First-principles data

Compound & Space group & Theory & Remark & Calculated band gap [eV] & lab value \\
\hline
BaHgGe2Se6 & C2 & DFT (PBE) & - & 1.19 & - \\
Li7Au2N3 & R-3m & HSE06 hybrid DFT & - & 1.02 & - \\
Hg$_{2}$O$_{2}$·H$_{2}$O & No. 4 & r2SCAN+D4 & - & 1.91 & - \\
Sm$_{2}$O$_{2}$Te & No. 139 & r2SCAN meta-GGA & 4f levels left out & 1.81 & - \\
MgCaC$_{3}$P & No. 166 & r2SCAN+rVV10 & - & 0.00 & - \\
tetragonal BiOI & - & DD-RSH-CAM with spin-orbit coupling & - & 2.20 & band gap = 1.89 eV (matlockite (PbFCl type), single crystal, indirect) \\
NiAlSi2 & R-3m & r2SCAN+rVV10 & - & 0.00 & - \\
AuAg$_{3}$Se$_{2}$ & No. 67 & DD-r2SCANH with spin-orbit coupling & - & 1.76 & AuAg3Se2 (I4132): band gap = 0.9 eV (powder, diffuse reflectance) \\